DFT results

We ran PET-OMAD-S (machine-learned potential) on ZrN (space group P6₃/mmc, hexagonal) (remark: without LO-TO splitting) and found that its highest Γ-point phonon frequency is 630 cm-1. When MgCd4ZnSe6 (space group P3m1) is calculated with PET-MAD-S 1.6 (machine-learned potential), the lowest zone-centre optic mode frequency (negative when imaginary) is 24.20 cm-1, the Tr(κ_L)/3 at room temperature is 4.732 W/mK, the basal-plane (⊥ c) lattice thermal conductivity at room temperature is 4.922 W/mK, the κ_ph ∥ c at room temperature is 4.351 W/mK and the average κ_L at room temperature (isotopically pure) is 4.853 W/mK. We ran HISS on Rh5Pb3 (space group Cmmm) and found that its average DOS within approximately ±0.2 eV of the Fermi level is 0.394 states/eV per atom. When Sc₂BaSnO₆ (space group R3, rhombohedral) is calculated with HISS+SOC, the calculated minimum direct band gap is 5.536 eV. When TaNi₅ (space group P6̄2m, hexagonal) (-1.5% [0001] uniaxial strain) is calculated with hybrid DFT (HSE06), the V/N is 11.4 Å³/atom. We ran PET-OMat-S+D3(BJ) (machine-learned potential) on GaAl3AsSb3 (space group R3m) (-1.5% uniaxial strain along [1-100]) (remark: without LO-TO splitting) and found that its highest Γ-point phonon frequency is 364 cm-1. When LaBi₂O₄Br (space group P4/mmm, tetragonal) (-1.6% [100] uniaxial strain) is calculated with DD-r2SCANH, the calculated minimum direct band gap is 3.428 eV. We ran DFT (PBEsol) on MgZrIrCo (space group F4̄3m, cubic) (+1.5% isotropic strain within the (110) plane) (remark: without LO-TO splitting) and found that its highest Γ-point phonon frequency is 318 cm-1. When GaAlSeS (space group P3m1, trigonal) is calculated with DD-r2SCANH, the calculated band gap E_g is 2.44 eV. When Ba₂CdH₆ (space group Fm3̄m, cubic) (constrained to the Ba₂MgH₆ lattice) is calculated with DFT (PBEsol), the low-frequency dielectric constant is 19.1. We ran hybrid DFT (HSE06) on Ta₃Ti₂CN₄ (space group P6̄m2, hexagonal) (remark: doubtful: it includes the strain energy of another functional's geometry) and found that its ΔE_f is -1.13 eV atom⁻¹. We ran vdW-DF-cx on Ga₄S₄TeSe (space group Imm2, orthorhombic) (remark: doubtful: it includes the strain energy of another functional's geometry) and found that its ΔE_f is -0.66 eV atom⁻¹. When Nb4W3Mo2 (space group P-3m1) is calculated with AM05, the average DOS within approximately ±0.2 eV of the Fermi level is 0.522 states/eV per atom. We ran r2SCAN+SOC on YIn₂GaN₄ (space group Pm, monoclinic) and found that its calculated band gap E_g is 1.01 eV. When Cd₂Zn₂S₃Se (space group R3m, rhombohedral) is calculated with GW (G0W0@PBE), the calculated minimum direct band gap is 2.110 eV. When In₆PAs₃Sb₂ (space group P4̄m2, tetragonal) is calculated with DFT (PBEsol), the V/N is 29.7 Å³/atom. When HfPbO₄ (space group I4̄m2, tetragonal) is calculated with HSE06+BSE, the refractive index n at 589 nm with electron-hole interaction is 2.401. When Nb₂Sn (space group Cmmm, orthorhombic) is calculated with optB88-vdW, the Debye temperature Θ_D from the average sound velocity is 292.7 K. Experiment gives ScPtSb (F-43m) a = 6.312 Å (powder). We ran DFT (r2SCAN) on half-Heusler ScPtSb and found that its lattice parameter a is 6.357 Å, its volumetric mass density is 9.357 g/cm3, its average nearest-neighbor distance is 2.752 Å and its average nearest-neighbor distance around Pt (CN = 8) is 2.752 Å. We ran optPBE-vdW on Mg₂Au₄SeS₇ (space group P1, triclinic) (remark: doubtful) and found that its hole effective mass (harmonic mean over directions) is 1.054 m_e. In the lab, unstrained Cu3AsS4 (Pmn21) shows a volume of 18.37 Å³/atom (diffraction). When Cu3AsS4 (space group P-43m) (+3% biaxial strain in the (111) plane) is calculated with DFT (PBEsol), the V/N is 18.4 Å³/atom. We ran DFT (r2SCAN) on Cu₂In₄SbPTe₄ (space group C222, orthorhombic) and found that its lattice parameter a is 6.247 Å, its unit cell dimension b is 18.64 Å, its c-axis length is 6.243 Å, its volumetric mass density is 5.708 g/cm3 and its average nearest-neighbor distance is 2.605 Å. When Be₂SnGeP₄ (space group I4̄, tetragonal) is calculated with DFT (PBEsol) (remark: without LO-TO splitting), the highest Γ-point phonon frequency is 616 cm-1. Measurements on unstrained Cu2ZnSnSe4 (tetragonal, I-4) find a band gap of 1.0 eV. When kesterite Cu₂ZnSnSe₄ (space group I4̄, tetragonal) (-1% isotropic strain within the (001) plane) is calculated with DFT (PBEsol), the calculated band gap E_g is 0.00 eV.